Compound & Symmetry & Theory & Volumetric mass density [g/cc] & Average distance from each atom to its closest neighbor [Å] & a [Å] & Cell length c [Å] & Mean distance d_avg of the 3 nearest atoms from the Nb site [Å] & experiment \\
\hline
lithium metaniobate (LiNbO₃) & R3̄c & PBEsol & 5.205 & 1.870 & 5.190 & 12.13 & 1.849 & a = 5.138, c = 13.499 Å (diffraction); LiNbO3 (R3c): density 4.64 g/cm³ (298 K) \\